Simulation summary

| compound | symmetry | case | lab value | functional | result |
|---|---|---|---|---|---|
| MgSiN2 | P3m1 | - | MgSiN2 (Pna21): shear modulus 113 GPa (powder), Young's modulus 281 GPa (ceramic) | GGA-PBEsol | shear modulus (VRH average) 82.43 GPa; VRH-averaged elastic modulus E 210.8 GPa; elastic tensor component C11 297.9 GPa; elastic tensor component C12 110.7 GPa; elastic tensor component C13 71.66 GPa |
| Al₄B₃P₇ | Cm, monoclinic | +1% equibiaxial strain in (001) | - | GGA-PBE | volume per atom 16.8 Å³ per atom |
| CuPt-ordered GaAlAs₂ | - | -3% axial strain in the [0001] direction | - | HSE06@PBE | calculated E_gap 1.27 eV |
| MoWTe₄ | - | 2D sheet | - | optB86b-vdW | formation energy per atom -0.06 eV atom⁻¹ |
| Ta2Nb2VN5 | Imm2 | at 6 GPa | - | TPSS | N(E) within ~0.2 eV of EF 0.405 states/eV per atom |
| ScYAl₂O₆ | I4̄2m, tetragonal | - | - | GGA-PBEsol | calculated min. direct gap 3.016 eV |
| Ca₂InPO₂ | I4/mmm, tetragonal | - | - | GGA-PBEsol | volume per atom 17.4 Å³ per atom |
| Ga₄C | P4̄3m, cubic | - | - | MACE-MPA-0 (machine-learned potential) | formation energy per atom 0.43 eV atom⁻¹ |
| WMoO4 | P-6m2 | +0.5% uniaxial strain along [1-100] | - | PBE+D3(BJ) | elastic strain energy 0.352 meV per atom; σ (uniaxial, tension positive) 2.202 GPa |
| T2-Ta₅B₂Si | I4/mcm, tetragonal | - | - | GGA-PBEsol | formation energy per atom -0.72 eV atom⁻¹ |
| ZrTiSnSe₆ | - | 2D sheet, in-plane strain: +1.2%, biaxial | - | HSE | IP 6.31 eV |
| Ta₂W₂Mo | I4mm, tetragonal | +2% equibiaxial strain in (001) | - | GGA-PBE | volume per atom 17.2 Å³ per atom |